Simulation summary

At the DFT (r2SCAN) level, GeSi7 (space group P-43m) (+2.4% biaxial strain in the (001) plane) shows a calculated smallest direct gap of 0.395 eV.
Experiment gives unstrained Se (P3221) a smallest direct gap of 1.95 eV (at an unstated temperature). At the PBE+D3(BJ)+SOC level, Se (space group P3121) (+2.4% biaxial strain in the (0001) plane, other dimensions held) shows a calculated smallest direct gap of 0.497 eV.
In experiments on unstrained CSi (3C, F-43m), the smallest direct gap is 6.0 eV (298 K). According to DFT (PBEsol), 6H-CSi (space group P63mc) (+1.2% biaxial strain in the (11-20) plane) has a calculated smallest direct gap of 2.957 eV.
According to DFT (PBE), CdMg5Te6 (space group C2) has a calculated smallest direct gap of 1.229 eV.
At the hybrid DFT (HSE06) level, Mo2S2SeTe (space group P3m1) (-2.4% biaxial strain in the (0001) plane) shows a calculated smallest direct gap of 1.093 eV.
In experiments on TiO2 (I41/amd), the smallest direct gap is 3.5 eV (anatase). At the SCAN level, anatase TiO2 (space group I41/amd) shows a calculated smallest direct gap of 2.899 eV.
According to mBJ, In4Mg3N8Zn3 (space group C2) has a calculated smallest direct gap of 0.937 eV.
According to DFT (PBE), F4HgMg (space group Cmmm) (-1.6% biaxial strain in the (100) plane) has a calculated smallest direct gap of 2.379 eV.
Measurements on unstrained O3SrTi (cubic perovskite, Pm-3m) find a smallest direct gap of 3.75 eV. According to rSCAN, cubic O3SrTi (+1% uniaxial strain along [110]) has a calculated smallest direct gap of 2.523 eV.
Experimentally, ZnS (F-43m) has a band gap of 3.6 eV (sphalerite, at Γ). According to GW (G0W0@LDA), zinc-blende ZnS (space group F-43m) has a calculated smallest direct gap of 3.438 eV.
At the PBE0 level, ZrSi2N4 (space group Pm) (+1% uniaxial strain along [100]) shows a calculated smallest direct gap of 4.183 eV.
Measurements on unstrained LaBr3 (P63/m) find an optical gap of 5.4 eV (10 K, synchrotron luminescence excitation spectra). At the hybrid DFT (HSE06) level, hexagonal LaBr3 (space group P63/m) (+2.4% biaxial strain in the (0001) plane) shows a calculated smallest direct gap of 4.441 eV.